Ga2B5N6P in R3m, +1% equibiaxial strain in (0001) by MACE-MPA-0 (machine-learned potential) => atomic volume 8.3 A^3/atom
montroydite (HgO) in Pnma, -0.75% uniaxial strain along [100] by PBEsol+D3(BJ) (remark: doubtful: it relaxed to a cell whose proportions differ from the given one's by over 8%) => atomic volume 14.3 A^3/atom; vs experimental value: unstrained HgO (Pnma): volume 16.07 Å³/atom (diffraction)
Cs2InBiBr6 in Fm-3m, -1% biaxial strain in the (001) plane by GGA-PBEsol => atomic volume 38.9 A^3/atom
Sn2SiGeO8 in Pmma by HSE => atomic volume 10.2 A^3/atom
delafossite copper(I) gallium oxide, -0.75% strain applied along the [11-20] axis by PET-OMat-S (machine-learned potential) => atomic volume 11.3 A^3/atom; vs experimental value: unstrained CuGaO2 (R-3m): volume 11.32 Å³/atom (diffraction)
NdYIn2Al4 in P4/mmm by MACE-MPA-0 (machine-learned potential) => atomic volume 21.9 A^3/atom
cobalt digermanide in P42/mnm by PET-OMat-S (machine-learned potential) => atomic volume 17.0 A^3/atom
AuW3 in Pm-3n, +1.6% strain applied along the [111] axis by EAM (force field) => atomic volume 17.1 A^3/atom
Ga3PAsSb in P3m1, +1% uniaxial strain along [0001] by PET-MAD-S 1.6 (machine-learned potential) => atomic volume 24.0 A^3/atom
PtO2 in Pa-3, +2.4% biaxial strain in the (111) plane by MACE-MPA-0 (machine-learned potential) => atomic volume 10.7 A^3/atom
columbium, -0.8% equibiaxial strain in (110) by r²SCAN => atomic volume 17.9 A^3/atom; vs experimental value: unstrained Nb (Im-3m): volume 17.98 Å³/atom (diffraction)
ZnAg2Ti4Mg in R-3m by GGA-PBEsol => atomic volume 16.8 A^3/atom
SnTiS2Se2 in C2/m by rVV10 => atomic volume 23.4 A^3/atom
elemental sulfur in Pnnm by r²SCAN+D3(BJ) => atomic volume 25.5 A^3/atom; vs experimental value: volume 26.05 Å³/atom (diffraction)
CdAg2SiSe2Te2 in Fmm2, +2% equibiaxial strain in (001) by GGA-PBEsol => atomic volume 28.0 A^3/atom
SbNO in I212121 by GGA-PBEsol => atomic volume 20.0 A^3/atom